Calculated properties

Within DFT-PBE, a neutral Mg-site vacancy (site 2 of 2) in rhombohedral ordered Mg₀.₈Zn₀.₂O (space group No. 166) (40 atoms per supercell, pure elements as reference) is found to have a defect formation energy of 7.6 eV. wolframite-type nickel(II) tungstate was studied in DFT-PBE, where its volume equals 11 Å³ per atom. As measured, it has a volume of 10.65 Å³/atom (diffraction). orthorhombic Ga₂AlAs₂Sb (space group No. 44) was studied in SevenNet-0 (machine-learned potential), where its lowest optical phonon at the zone centre (negative if imaginary) equals 65.90 cm⁻¹. rhombohedral ordered Cd₀.₅Hg₀.₅S (space group No. 160) was studied in Stillinger-Weber (force field), where its volume equals 25 Å³ per atom. Within DFT-PBE, orthorhombic CsBa₂AsBr₂ (space group No. 38) is found to have a calculated band gap of 1.1 eV. the (100) orthorhombic SbVTe₄ surface (space group No. 31) (5.4 Å thin film) was studied in DFT-PBEsol, where its calculated band gap equals 0.0 eV. Within hybrid DFT (HSE06), the (101̄0) trigonal In₅GaN₆ surface (space group No. 157) (5.2 Å thin film) is found to have an electron affinity of 4.4 eV. cubic ordered InAs₀.₇₅P₀.₂₅ (space group No. 215) was studied in DFT (LDA), where its energy of formation equals -0.2 eV per atom. Within PBEsol+D3(BJ), a 2D slab of ordered Mg₀.₂₅Cd₀.₂₅Hg₀.₅Br₂ is found to have an electron affinity of 4.4 eV. A 2D slab of tetragonal stannous oxide (1-layer-thick film) was studied in PBE+D3(BJ), where its energy of formation equals -1.2 eV per atom. the (001) orthorhombic TiCu₂ surface (space group No. 63) (6.5 Å thin film) was studied in DFT (r2SCAN), where its mean distance to the nearest neighbour equals 2.556 Å, its distance between the film's outermost nuclei equals 4.503 Å and its shortest distance between two atoms equals 2.539 Å. Within DFT-PBEsol, the (111) surface of In (space group Im-3m) (7.7 Å film) (remark: doubtful) is found to have a density of states at the Fermi level of 0.406 states/eV per atom.